## ordered ZnS0.2Te0.8 (space group R3m, #160), biaxially strained by +2.4% in the (0001) plane
PBEsol results
volume per atom: 27 Å^3/atom

## cubic perovskite PbSnO3
PBE+rVV10L results
wavenumber of the lowest-lying optical phonon at the Brillouin zone centre (negative if imaginary): -108.3 1/cm

## TaNbSi2C4 (space group P3m1, #156), ordering with P3m1 symmetry, 40% of pairs unlike
PET-OMat-S (machine-learned potential) results
volume per atom: 12 Å^3/atom

## Cu2C (space group Pnnm, #58)
PBEsol+D3(BJ) results
remark: doubtful: it includes the strain energy of another functional's geometry
E_f: 0.9 eV/atom

## Ti4MoC5 (space group R-3m), +1.5% uniaxial strain along [0001], other dimensions held
rev-vdW-DF2 results
electronic DOS in a window of about ±0.2 eV centered on the Fermi energy: 0.247 states/eV per atom

## Ga4TeSeS2, sheet
PBEsol results
remark: doubtful
E_vac − E_CBM: 3.8 eV

## La2Ni2GaAs (space group Imm2, #44), biaxially strained by +0.5% in the (001) plane
PBEsol results
electronic DOS in a window of about ±0.2 eV centered on the Fermi energy: 0.636 states/eV per atom
total energy per atom referenced to zero strain: 0.238 meV/atom
mean in-plane stress σ∥ (positive = tensile): 0.493 GPa

## Hf2W2AlC3 (space group P-3m1), +3% biaxial strain in the (0001) plane
r2SCAN results
relative change in the (0001) interplanar spacing: -2.007 %

## SnSi5 (space group P3m1, #156), (0001) biaxial strain, ε∥ = +1%, ε⊥ = 0
PBE0 results
calculated electronic band gap: 1.6 eV

## HfZrGeSnO8 (space group I-4, #82)
SevenNet-0 (machine-learned potential) results
remark: without LO-TO splitting
maximum zone-center phonon frequency (no LO-TO splitting): 703 1/cm

## Cd2HgZnTe4 (space group P3m1, #156), ordering with P3m1 symmetry, 20% of pairs unlike
r2SCAN results
calculated electronic band gap: 0.6 eV

## TaReMo2P4 (space group Pmm2, #25)
PBE results
volume per atom: 15 Å^3/atom

## ordered Sn0.5Ge0.5 (space group P63/mmc, #194)
revTPSS results
remark: doubtful: it relaxed to a cell whose proportions differ from the given one's by over 8%
volume per atom: 23 Å^3/atom

## Pt2Zn3 (space group P63/mmc), on the lattice of Pt2Sn3
PBEsol results
bulk modulus B: 28 GPa

## hexagonal LiO (space group P63/mmc), -0.8% uniaxial strain along [11-20]
PET-OMat-S (machine-learned potential) results
total energy per atom referenced to zero strain: 0.265 meV/atom
σ (uniaxial, tension positive): -1.235 GPa

## ErVO4 (space group I-4m2, #119)
PBE results
E_f: -2.6 eV/atom

## Ge4SSe2Te (space group C2/m, #12)
RPBE results
remark: doubtful: it includes the strain energy of another functional's geometry
E_f: -0.1 eV/atom

## alpha-quartz SiO2 (space group P3221, #154), biaxially strained by -1.5% in the (0001) plane
PBE results
volume per atom: 12 Å^3/atom
experiment: unstrained SiO2 (P3221): volume = 12.55 Å³/atom (diffraction)

## Ba3SrNi4F16 (space group Cm, #8)
PBE+U results
calculated Eg sampled on the k-grid (possibly larger than the full-zone gap, set to 0 when less than 0.1 eV): 4.99 eV

## RbNa5S6 (space group Amm2, #38), biaxially strained by +3% in the (010) plane
WC results
electron effective mass: 0.39 m_0

## SnPtSe4, freestanding sheet
PBE results
E_vac − E_CBM: 4.5 eV

## RuFe (space group Cmmm, #65)
LDA results
volume per atom: 12 Å^3/atom

## Sn3GeSe4 (space group Pm), +0.5% biaxial strain in the (001) plane
r2SCAN+rVV10 results
length of lattice vector a: 4.598 Å
b lattice parameter: 4.063 Å
c-axis length: 11.35 Å
mass per unit volume: 5.830 g/cc
average distance from each atom to its closest neighbor: 2.684 Å
shortest Sn–neighbor distance in the first coordination shell: 2.733 Å

## MoW3S2Se6, freestanding sheet, +1.5% in-plane biaxial strain
PBE results
average distance from each atom to its closest neighbor: 2.490 Å
out-of-plane distance between the outermost atoms: 3.375 Å
shortest Se–neighbor distance in the first coordination shell: 2.550 Å
distance from selenium to the furthest atom in its first coordination sphere: 2.571 Å

## Mo6C5 (space group C2/m, #12), biaxially strained by +1.6% in the (001) plane
PBE results
electronic DOS in a window of about ±0.4 eV centered on the Fermi energy: 0.606 states/eV per atom
total energy per atom referenced to zero strain: 5.559 meV/atom
mean in-plane stress σ∥ (positive = tensile): 4.676 GPa

## HfVN2 (space group P-6m2, #187)
PBE results
volume per atom: 10 Å^3/atom

## In2AlSb3 (space group P3m1)
r2SCAN results
volume per atom: 33 Å^3/atom

## Ga3TeSeS, freestanding sheet, +3% in-plane biaxial strain
PBEsol results
ionization potential (IP): 5.6 eV

## CuGaO2 (space group I4mm, #107), external pressure of 8 GPa
r2SCAN+D3(BJ)-ATM results
remark: doubtful: the average over energy may be far from the value at the Fermi level itself, and can even change the other way
electronic DOS in a window of about ±0.2 eV centered on the Fermi energy: 0.318 states/eV per atom

## InAgTi2O6 (space group I-42m, #121)
r2SCAN results
calculated electronic band gap: 1.5 eV

## NiMoP2 (space group P63/mmc, #194), under uniaxial strain of +2.4% in the [0001] direction
MACE-MPA-0 (machine-learned potential) results
total energy per atom referenced to zero strain: 5.413 meV/atom
σ (uniaxial, tension positive): 5.279 GPa

## FeCoPdNi (space group Pmm2, #25)
MACE-MPA-0 (machine-learned potential) results
GH: 84.83 GPa
polycrystalline Young's modulus (Hill): 220.0 GPa
isotropic Poisson ratio (VRH): 0.297
vL (polycrystal): 5.623 km/s
polycrystalline transverse sound velocity: 3.023 km/s
elastic-constant Debye temperature TD: 432.8 K